Calculated properties

Compound	Space group	Case	Theory	Remark	ΔEf [eV/atom]	experiment
orthorhombic Ru2NiPt8Au	Pmm2, no. 25	m/n superlattice, m = 2, n = 2	PET-OMat-S (machine-learned potential)	-	0.07	-
orthorhombic CaMgPb2P4	P222_1, no. 17	m/n superlattice, m = 2, n = 2	DFT-PBEsol	-	-0.12	-
monoclinic CaCu2Sn2	C2/m, no. 12	-	DFT (r2SCAN)	-	-0.34	-
orthorhombic Pt2Pd2Ni2AlGa	Pmmm, no. 47	m/n superlattice, m = 1, n = 1	DFT-PBEsol	-	-0.53	-
tetragonal Gd2MoO2	I4/mmm, no. 139	-	rMS-RPBEl	-	-1.48	-
A15 V3Pt	Pm-3n, no. 223	-	DFT-PBEsol	-	-0.45	-
tetragonal BaSrMg4Cu2In2	P4mm, no. 99	m/n superlattice, m = 2, n = 2	vdW-DF-cx	doubtful: it includes the strain energy of another functional's geometry	-0.18	-
orthorhombic ordered Al0.5In0.5B2	Pmmm, no. 47	m/n superlattice, m = 1, n = 1	DFT (r2SCAN)	-	0.36	-
orthorhombic YNi2In	Pmma, no. 51	-	hybrid DFT (HSE06)	doubtful: it includes the strain energy of another functional's geometry	-0.46	-
orthorhombic SrCuSi2	Cmcm, no. 63	-	r²SCAN+D4	-	-0.37	-
orthorhombic Ca2AgN	Cmcm, no. 63	-	r²SCAN+rVV10	doubtful: it includes the strain energy of another functional's geometry	-0.74	-
Ti2WAl2Ga	C2/m	-	DFT (r2SCAN)	-	-0.29	-
Ti2Cu3	P4/nmm	-	DFT (r2SCAN)	doubtful: it includes the strain energy of another functional's geometry	-0.13	formation enthalpy -46.8 kJ/mol, or -0.09701 eV/atom (calorimetry)
orthorhombic Ti3Ta	Pmmn, no. 59	-	DFT (r2SCAN)	-	0.07	-
orthorhombic LaCuAuGaGe	Imm2, no. 44	m/n superlattice, m = 1, n = 1	PET-MAD-S 1.6 (machine-learned potential)	-	-0.62	-
monoclinic MgZnC3	P2/c, no. 13	m/n superlattice, m = 2, n = 2	hybrid DFT (HSE06)	-	0.38	-